Simulation summary

revPBE gives wurtzite BeO in P63mc an isotropic modulus of rigidity of 150 GPa, a polycrystalline elastic modulus E of 360 GPa, a polycrystalline Poisson's ratio ν of 0.201, an elastic stiffness c11 of 413 GPa, an elastic stiffness c12 of 110 GPa and an elastic stiffness c13 of 78.8 GPa. Experiment gives it a shear modulus of 167 GPa (wurtzite), a Young's modulus of 380 GPa (hexagonal), a Poisson's ratio of 0.26 (hexagonal, ceramic, 99.5% pure), a C11 of 460.6 GPa (single crystal, 300 K), a C12 of 127 GPa (bromellite) and a C13 of 88.5 GPa (hexagonal).